First-principles data

formula & space group & case & theory & remark & result & expt. \\
\hline
SnAg$_2$BaSe$_4$ & I$\bar{4}$ & - & r²SCAN & doubtful: the cell's symmetry or starting geometry may have kept it from a lower structure & average DOS within approximately ±0.4 eV of the Fermi level 0.409 states/eV per atom; energy difference ΔE with respect to the I$\bar{4}$2m ordered configuration 141.8 meV atom⁻¹ & - \\
AlCoGe & P4/nmm & - & r²SCAN & - & average DOS within approximately ±0.4 eV of the Fermi level 0.605 states/eV per atom & - \\
PtSn$_2$VSe$_8$ & P3m1 & - & MS-PBEl & - & average DOS within approximately ±0.4 eV of the Fermi level 0.327 states/eV per atom; spin polarisation of the electronic states near the Fermi level 60.52 %; maximum atom-resolved spin moment 1.787 μB & - \\
ordered HfSe$_{1.75}$Te$_{0.25}$ & P3m1 & - & LDA & - & average DOS within approximately ±0.4 eV of the Fermi level 0.186 states/eV per atom & - \\
Co$_4$Si & I4/m & magnetic ordering: ferromagnetic & HSE06 & - & average DOS within approximately ±0.4 eV of the Fermi level 0.260 states/eV per atom; spin polarisation of the electronic states near the Fermi level -0.32 %; maximum atom-resolved spin moment 1.778 μB & - \\
CrNb$_3$Ti$_2$N$_6$ & P3m1 & in the Hf$_2$Nb$_3$CrN$_6$ lattice & HSE06 & - & average DOS within approximately ±0.4 eV of the Fermi level 0.331 states/eV per atom; spin polarisation of the electronic states near the Fermi level -2.84 %; maximum atom-resolved spin moment 2.543 μB & - \\
CaSn2Cd3O6 & P4mm & - & r²SCAN+D3(BJ) & - & average DOS within approximately ±0.4 eV of the Fermi level 0.124 states/eV per atom & - \\
ordered W$_{0.75}$Mo$_{0.25}$Si$_2$ & Cmmm & - & LDA & - & average DOS within approximately ±0.4 eV of the Fermi level 0.130 states/eV per atom & - \\
CuFeSi & Cmcm & at 4 GPa & HISS & - & average DOS within approximately ±0.4 eV of the Fermi level 0.188 states/eV per atom; maximum atom-resolved spin moment 2.663 μB & - \\
ordered Ti$_{0.25}$Zr$_{0.75}$SSe & P3m1 & at 1 GPa & BEEF-vdW & - & average DOS within approximately ±0.4 eV of the Fermi level 0.261 states/eV per atom & - \\
CoIrPt4Al8 & C2/m & -2.4% biaxial strain in the (010) plane & r²SCAN & - & average DOS within approximately ±0.4 eV of the Fermi level 0.165 states/eV per atom; strain energy per atom 19.31 meV atom⁻¹; mean in-plane stress σ$_∥$ (positive = tensile) -9.068 GPa & - \\
NiVAs & Pnma & uniaxial strain ∥ [100]: +2% & HSE06 & - & average DOS within approximately ±0.4 eV of the Fermi level 0.289 states/eV per atom; strain energy per atom 3.574 meV atom⁻¹; uniaxial stress (tension positive) 4.411 GPa & - \\
BiSn$_2$Pd$_8$ & C2/m & uniaxial strain ∥ [100]: +1.6% & GGA-PBEsol & - & average DOS within approximately ±0.4 eV of the Fermi level 0.472 states/eV per atom; strain energy per atom 0.990 meV atom⁻¹; uniaxial stress (tension positive) 1.259 GPa & - \\
Al$_3$B$_4$N$_6$As & R3m & - & WC & - & average DOS within approximately ±0.4 eV of the Fermi level 0.057 states/eV per atom & - \\
ordered Zr$_{0.5}$Ti$_{0.5}$Ir$_2$Cu & P4/mmm & at 6 GPa & vdW-DF2 & - & average DOS within approximately ±0.4 eV of the Fermi level 0.721 states/eV per atom & - \\
Ni$_3$PtSi$_4$ & Cmc2$_1$ & shear strain of +1.5% between the [100] and [010] directions & r²SCAN & - & average DOS within approximately ±0.4 eV of the Fermi level 0.275 states/eV per atom; strain energy per atom 1.009 meV atom⁻¹; tangential stress 1.702 GPa & - \\
ZnPd$_2$Fe & I4/mmm & AFM ↑↑↓↓ & GGA-PBEsol & - & average DOS within approximately ±0.4 eV of the Fermi level 0.786 states/eV per atom; maximum atom-resolved spin moment 3.101 μB & - \\
Co$_2$PtSc & P4/mmm & all spins aligned parallel & HSE06 & doubtful: the cells may be in different spin or electronic states, so their differences needn't come from the stated change & average DOS within approximately ±0.4 eV of the Fermi level 0.146 states/eV per atom; spin polarisation of the electronic states near the Fermi level 0.72 % & - \\
PbHf$_2$KO$_6$ & C2/c & - & SG4 & - & average DOS within approximately ±0.4 eV of the Fermi level 0.218 states/eV per atom & - \\
MoGa12 & Im-3 & - & GGA-PBEsol & - & average DOS within approximately ±0.4 eV of the Fermi level 0.322 states/eV per atom; Voigt–Reuss–Hill shear modulus 45.88 GPa; Hill-averaged Young's modulus 116.5 GPa; elastic stiffness constant C$_{11}$ 149.5 GPa; elastic stiffness constant C$_{12}$ 51.64 GPa; elastic stiffness constant C$_{44}$ 43.94 GPa & - \\
HfTiPd4 & Pmma & - & GGA-PBEsol & doubtful: the cells may differ in a second way, such as a distortion that only some of them made, so their differences needn't come from the stated change & average DOS within approximately ±0.4 eV of the Fermi level 0.578 states/eV per atom; energy difference ΔE with respect to the Cmmm ordered configuration -6.526 meV atom⁻¹ & - \\
NbWZr2S8 & P3m1 & at 1 GPa & HSE06+D3(BJ) & - & average DOS within approximately ±0.4 eV of the Fermi level 0.221 states/eV per atom & - \\
Pb5SnSe4Te2 & Pm & - & BLYP & - & average DOS within approximately ±0.4 eV of the Fermi level 0.249 states/eV per atom & - \\
IrLaMgGe$_2$ & C2 & - & optPBE-vdW & - & average DOS within approximately ±0.4 eV of the Fermi level 0.451 states/eV per atom & - \\
Ga$_2$AlTi$_6$N$_3$ & C2/m & in the Zr$_6$AlGa$_2$N$_3$ lattice & GGA-PBEsol & - & average DOS within approximately ±0.4 eV of the Fermi level 0.630 states/eV per atom & - \\
Ga$_3$In$_3$PSb$_5$ & Pmm2 & - & HSE06 & - & average DOS within approximately ±0.4 eV of the Fermi level 0.331 states/eV per atom & - \\
GaZnCo$_2$ & I4/mmm & - & GGA-PBEsol & - & average DOS within approximately ±0.4 eV of the Fermi level 1.020 states/eV per atom; Voigt–Reuss–Hill shear modulus 40.55 GPa; Hill-averaged Young's modulus 112.3 GPa; highest zone-center phonon frequency of the computed cell 263.8 cm^-1; maximum atom-resolved spin moment 1.261 μB; polycrystalline Poisson's ratio ν (Hill average) 0.385 & - \\
Ni$_6$Co$_2$FeMn$_3$ & Pmm2 & under biaxial strain of +1% in the (001) plane & HISS & - & average DOS within approximately ±0.4 eV of the Fermi level 0.395 states/eV per atom; spin polarisation of the electronic states near the Fermi level -57.25 %; maximum atom-resolved spin moment 3.915 μB & - \\
VSeS & Pm & ↑↓↑↓ spin stacking of (001) planes & r²SCAN+D3(BJ) & - & average DOS within approximately ±0.4 eV of the Fermi level 0.401 states/eV per atom; spin polarisation of the electronic states near the Fermi level -47.16 %; maximum atom-resolved spin moment 1.032 μB & - \\
D03 triiron silicide & - & ↑↓↑↓ spin stacking of (110) planes & rev-vdW-DF2 & - & average DOS within approximately ±0.4 eV of the Fermi level 1.185 states/eV per atom; maximum atom-resolved spin moment 2.576 μB & Fe3Si (Fm-3m): ordered moment 1.2 μB (for Fe) \\
PdNiPt$_8$La$_2$ & P6/mmm & under biaxial strain of +2% in the (10$\bar{1}$0) plane & r²SCAN & - & average DOS within approximately ±0.4 eV of the Fermi level 0.697 states/eV per atom; strain energy per atom 12.80 meV atom⁻¹; mean in-plane stress σ$_∥$ (positive = tensile) 5.357 GPa & - \\
Nb2Mn3Au & P63/mmc & - & HSE06 & - & average DOS within approximately ±0.4 eV of the Fermi level 0.590 states/eV per atom & - \\